Computed values

## ferruccite (NaBF4) [Cmcm], -1% biaxial strain in the (001) plane
DFT (PBE) results
volume per atom: 12 Å3/atom
expt.: unstrained NaBF4 (Cmcm): volume = 12.11 Å³/atom (diffraction)